Ga3AlAs4 [I-42m], +3% uniaxial strain along [100], other dimensions held / MACE-MPA-0 (machine-learned potential) (remark: without LO-TO splitting) / maximum zone-center phonon frequency (no LO-TO splitting): 314 cm^-1
MnAuNiIn [F-43m], +1.12% shear strain between [110] and [001] / DFT-PBEsol / net magnetic moment μ: 1.00 Bohr magnetons per atom
orthorhombic ZnSiN2 [Pna21] / DFT-PBE (remark: without LO-TO splitting) / maximum zone-center phonon frequency (no LO-TO splitting): 909 cm^-1
O8TiV2W [P2/m], 8 GPa / DFT-PBE / longest V bond length in the first coordination shell: 2.003 Å / volume strain εV: -3.490 %
ordered Ge0.5Si0.5O2 [C2], under biaxial strain of -3% in the (001) plane, other dimensions fixed / rigid-ion Morse (force field) / E(ε) − E(0): 8.505 meV/atom / ⟨σ∥⟩ (tension positive): -1.952 GPa
GeSi2 [Cm], -0.75% uniaxial strain along [001] / mBJ / calculated electronic band gap: 1.05 eV
Fe3CoPdNi [Cm], -1.2% uniaxial strain along [001] / DFT-PBEsol / longest Ni bond length in the first coordination shell: 2.584 Å / ⟨ε⊥⟩: 0.408 %
C2SiTi [P3m1], under biaxial strain of +1.6% in the (11-20) plane, other dimensions fixed / DFT-HSE06 / calculated electronic band gap: 1.72 eV
TiPtSe4 [P-3m1] / DFT-PBE / D(E) averaged from about 0.4 eV below to about 0.4 eV above EF: 0.306 states/eV per atom
Al2PAs [P-4m2] / MS2 / lowest optical-branch frequency at the BZ center (negative for an imaginary mode): 128.4 cm^-1
Al3NPAs [P3m1] / PET-MAD-S 1.6 (machine-learned potential) / atomic volume: 17.6 Å3/atom
ordered ZnCl1.5Br0.5 [P-6m2] / PET-OMAD-S+D3(BJ) (machine-learned potential) (remark: without LO-TO splitting) / maximum zone-center phonon frequency (no LO-TO splitting): 311 cm^-1
CdSb [P4/mmm] / optB88-vdW / D(E) averaged from about 0.2 eV below to about 0.2 eV above EF: 0.466 states/eV per atom
cubic ZrO2 [Fm-3m] / DFT-PBE / atomic volume: 11.1 Å3/atom; vs measured: volume 10.99 Å³/atom (diffraction)
CoCuNi [Cm] / EAM (force field) (remark: without LO-TO splitting) / maximum zone-center phonon frequency (no LO-TO splitting): 300 cm^-1
Pb2Tl [P6/mmm] / DFT-PBE / calculated electronic band gap: 0.00 eV
Al2Ga4P5Sb [Pm] / PET-MAD-S 1.6 (machine-learned potential) / bulk elastic modulus: 72 GPa
Pt3SSe7V [P3m1] / PBE+D3(BJ) / formation energy from the elements: -0.45 eV/atom
GeSi3C4 [Pmm2] / rev-vdW-DF2 / lattice parameter a: 3.147 Å / length of lattice vector b: 6.497 Å / unit-cell edge length c: 5.530 Å / D_calc: 3.010 g/cc / ⟨dNN⟩: 1.717 Å
C2PdRb2 [P-3m1], +1.5% biaxial strain parallel to (0001) / DFT-PBE / atomic volume: 28.1 Å3/atom; vs measured: unstrained C2PdRb2 (P-3m1): volume 26.30 Å³/atom (diffraction)
Mo2NiPt [P2/m] / DFT-PBEsol / D(E) averaged from about 0.2 eV below to about 0.2 eV above EF: 1.040 states/eV per atom / Fermi velocity averaged over the Fermi surface: 4.416 10⁵ m/s
K2MnNa4O5 [Cmcm] / DFT-r2SCAN / largest atomic spin magnetic moment: 2.850 μB
Zn2NCl [P3m1], +2% biaxial strain in the (0001) plane, other dimensions held / DFT (LDA) (remark: without LO-TO splitting) / maximum zone-center phonon frequency (no LO-TO splitting): 623 cm^-1
O4TaY [P-4m2] / DFT (LDA) (remark: doubtful) / effective mass of electrons: 0.67 m_e